| formula | symmetry | case | functional | remark | result | measured |
|---|---|---|---|---|---|---|
| (0 1 0)-oriented Th₅GeS₄ surface | Immm, #71 | - | DFT (r2SCAN) | - | electron work function 2.54 eV | - |
| ordered CuIn₀.₅Al₀.₅Se₀.₅S₁.₅ | P1, #1 | - | DFT (r2SCAN) | - | ΔHf -0.77 eV per atom | - |
| ordered Ba₀.₈₇₅Ca₀.₁₂₅W₂O₆ | C2/m, #12 | - | r2SCAN+U | - | incompressibility 89 GPa | - |
| Al₇C₃N₃ | P6₃mc, #186 | interstitial S (Sᵢ) | DFT (r2SCAN) | - | difference in total cell magnetic moment (with minus without one interstitial S atom) 0.00 Bohr magnetons | - |
| rhombohedral Al₄C₃ | - | no spin | DFT (r2SCAN) | - | mean atomic volume 11.5 Å^3/atom | Al4C3 (R-3m): volume 11.42 Å³/atom (diffraction) |
| B-phase VO₂ | - | - | r2SCAN+U | - | modulus of elasticity in shear 63 GPa; Young's modulus 169 GPa | - |
| FeTiO3 | Cc | - | r2SCAN+U | - | computed bandgap 1.74 eV | - |
| ErScIn₆ | P4/mmm, #123 | - | r2SCAN+rVV10 | - | mean atomic volume 23.0 Å^3/atom | - |
| (2 1 0)-oriented NbSi surface | Pnma, #62 | slab: large | DFT (r2SCAN) | - | energy of hydrogen adsorption with the regularized-restored SCAN (r²SCAN) functional 0.035 eV | - |
| (2 1 1)-oriented Zr₂Zn₂In surface | P4/mbm, #127 | - | DFT (r2SCAN) | perhaps lowered by a distortion | surface formation energy 1.66 J m⁻² | - |
| D03 Ta3W | Fm-3m | - | r2SCAN+rVV10 | - | total magnetic moment per atom 0.00 μ_B/atom | - |
| Ni₂B | I4/mcm, #140 | interstitial Cl (Clᵢ) | DFT (r2SCAN) | - | ΔV on adding one Cl atom 25.6 Å³; difference in total cell magnetic moment (with minus without one interstitial Cl atom) 0.00 Bohr magnetons | - |
| cryolite-type Na₃CrF₆ | - | - | r2SCAN+rVV10 | - | ΔHf -3.13 eV per atom | - |
| Ti5VIr6 | Immm | (123) surface | DFT (r2SCAN) | on (123), next to Ir and Ti | final-state energy for H₂O dissociation onto adjacent sites (r2SCAN) -2.48 eV | - |
| Mn₂Zn₅ | C2/c, #15 | - | DFT (r2SCAN) | - | mean atomic volume 14.1 Å^3/atom | - |
| (3 2 1)-oriented CsCl-type ThTe surface | - | - | r2SCAN+rVV10 | - | electron work function 2.83 eV | - |
| orthorhombic SiS₂ | - | - | DFT (r2SCAN) | - | ΔHf -0.76 eV per atom | formation enthalpy -0.8658 eV/atom (298 K) |
| V₅Cr₃ | P4/mmm, #123 | - | DFT (r2SCAN) | - | ΔHf 0.02 eV per atom | - |
| CdSn2As2 | R-3m | - | r2SCANh | - | ΔHf -0.07 eV per atom | - |
| wilkmanite (Ni₃Se₄) | - | (1 0 0) surface plane, no spin | RPBE | - | surface formation energy 0.17 J m⁻² | - |
| CsGdZnTe₃ | Cmcm, #63 | - | r2SCAN+rVV10 | - | electron density-of-states effective mass 1.87 m0; hole DOS mass 0.90 m0; smallest vertical gap to the next band up among states near the conduction band edge 0.05 eV; electron effective mass in the lightest direction 0.29 m0; maximum directional electron effective mass 8.91 m0; energy of the lowest opposite-spin conduction state above the conduction band minimum 0.00 eV | - |
| DyCuIn | F-43m | - | DFT (r2SCAN) | 4f levels left out | computed bandgap 0.00 eV | - |
| Co2PdS4 | Fd-3m | - | DFT (r2SCAN) | - | modulus of elasticity in shear 27 GPa; Young's modulus 77 GPa | - |
| BeCdSi₂As₄ | I4̄, #82 | Al dopant on a Si site (Al_Si) | a hydrogen-like model (on r2SCAN's band mass) | a hydrogen-like estimate | acceptor ionisation energy (EA − EV) 0.03 eV; deepest defect energy level (above the VBM or below the CBM, whichever is closer) 0.03 eV | - |